DFT results

zirconium orthosilicate [F-43m] by DFT-r2SCAN (remark: without LO-TO splitting) -> ω_max(Γ) 1071 cm^-1; vs measured: ZrSiO4 (zircon, tetragonal, I41/amd): highest zone-centre phonon 1008 cm⁻¹ (Raman spectroscopy)